formula, space group, system, functional, remark, result, measured
GaP, -, "(110) surface, 9.6 Å thick film", RPBE, -, ionization potential 5.32 eV, ionisation energy = 6.01 eV ((110) face)
monoclinic InGaAl2N4, Cm, -, SevenNet-0 (machine-learned potential), -, average volume per atom 12.2 A^3/atom, -
InGe2NbO8, I-4m2, -, DFT-LDA, doubtful: it includes the strain energy of another functional's geometry, ΔHf -2.19 eV per atom, -
PbBi2Te4, -, two-dimensional crystal, LAK, -, harmonic average of the effective mass of holes over crystal directions 0.271 m_0, -
LuScTa2O8, P2, "Mo substituting for Ta (site 1 of 2), 1 in 4", DFT (PBE), -, calculated widest band gap in the vicinity of the Fermi level 2.461 eV; calculated E_LUMO − E_HOMO 0.356 eV, -
monoclinic BiSb5Se3Te6, Cm, "two-dimensional crystal, 1L nanosheet", DFT-LDA, -, harmonic average of the effective mass of holes over crystal directions 0.222 m_0, -
Zr2TiSnN4Cl4, Fmm2, -, DFT-LDA, doubtful: it includes the strain energy of another functional's geometry, ΔHf -1.71 eV per atom, -
orthorhombic ZrTiSi2, Pmc21, "(010) surface, 5.2 Å thick film", DFT (PBEsol), -, work function 3.70 eV, -